Computed values

Task: estimate the DFT-r2SCAN result for Cr5Mn [#65].
Answer: average volume per atom 13 Å3/atom

Q: What does DFT-r2SCAN give for ordered Ca3In0.5Ga0.5 [#139]?
A: The average volume per atom is 35 Å3/atom.

Q: What does r2SCAN+rVV10 give for CsNaZrCl6 [#163]?
A: The average volume per atom is 34 Å3/atom.

Q: What does r2SCAN+rVV10 give for SrLa5Se8 [I-4]?
A: The average volume per atom is 27 Å3/atom.

Task: estimate the DFT-r2SCAN result for Y5In [#38].
Answer: average volume per atom 31 Å3/atom

Q: What does DFT-r2SCAN give for Y5IrS4 [#139]?
A: The average volume per atom is 22 Å3/atom.

Q: What does DFT-r2SCAN give for Ag8Zn4Bi [#139]?
A: The average volume per atom is 17 Å3/atom.

Q: What does DFT-r2SCAN give for Dy2Pd2Pb [#127]?
A: The average volume per atom is 22 Å3/atom.
As measured, it has a volume of 21.96 Å³/atom (diffraction).

Q: What does DFT-r2SCAN give for iron thiogallate [#82]?
A: The average volume per atom is 21 Å3/atom.
Experimentally, FeGa2S4 (P-3m1) has a volume of 19.91 Å³/atom (diffraction).

Q: What does r2SCAN+U+rVV10 give for Mg3NiCl8 [#166]?
A: The average volume per atom is 22 Å3/atom.

Q: What does r2SCAN+rVV10 give for CsYTiSe4 [#11]?
A: The average volume per atom is 31 Å3/atom.

Task: estimate the r2SCAN+U result for Rb2Fe(SO4)2·6H2O [#14].
Answer: average volume per atom 11 Å3/atom

Q: What does DFT-r2SCAN give for Sr2Cu4Ga3Ge [#115]?
A: The average volume per atom is 19 Å3/atom.

Task: estimate the DFT-r2SCAN result for KBi(SO4)Cl2 [#19].
Answer: average volume per atom 20 Å3/atom
Experiment gives it a volume of 19.92 Å³/atom (293 K, diffraction).

Q: What does r2SCAN+rVV10 give for Fr2YInBr6 [#225]?
A: The average volume per atom is 40 Å3/atom.

Task: estimate the DFT-r2SCAN result for Ca2Pd3CuSb4 [#115].
Answer: average volume per atom 22 Å3/atom

Task: estimate the DFT-r2SCAN result for Sc2PtP [#38].
Answer: average volume per atom 18 Å3/atom

Q: What does DFT-r2SCAN give for DyAu2Al2 [#129]?
A: The average volume per atom is 19 Å3/atom.

Task: estimate the DFT-r2SCAN result for ScAgGa [P63/mmc].
Answer: average volume per atom 18 Å3/atom

Q: What does r2SCAN+U give for SrFe2(SO3)4 [#10]?
A: The average volume per atom is 14 Å3/atom.

Q: What does DFT-r2SCAN give for YNb2Ga4 [I4/mmm]?
A: The average volume per atom is 18 Å3/atom.

Task: estimate the DFT-r2SCAN result for BaLaMg2Ni [#123].
Answer: average volume per atom 29 Å3/atom

Task: estimate the DFT-r2SCAN result for BaPt(BO3)2 [#148].
Answer: average volume per atom 13 Å3/atom

Q: What does r2SCAN+rVV10 give for Ba6As2NBr3 [#12]?
A: The average volume per atom is 35 Å3/atom.

Task: estimate the r2SCAN+rVV10 result for C12H12AgN3O5 [P-1].
Answer: average volume per atom 9 Å3/atom

Task: estimate the DFT-r2SCAN result for PdZn5 [#189].
Answer: average volume per atom 14 Å3/atom

Q: What does DFT-r2SCAN give for Er3Rh4Ge13 [#223]?
A: The average volume per atom is 18 Å3/atom.

Task: estimate the DFT-r2SCAN result for PrNiGe2 [#63].
Answer: average volume per atom 19 Å3/atom

Q: What does DFT-r2SCAN give for Hf6NiSn2 [#189]?
A: The average volume per atom is 21 Å3/atom.

Q: What does r2SCAN+rVV10 give for Ag3InTiS4 [P-43m]?
A: The average volume per atom is 25 Å3/atom.

Q: What does DFT-r2SCAN give for La2AcGaN4 [Cmcm]?
A: The average volume per atom is 17 Å3/atom.

Task: estimate the r2SCAN+U result for LiCaMoF6 [#102].
Answer: average volume per atom 13 Å3/atom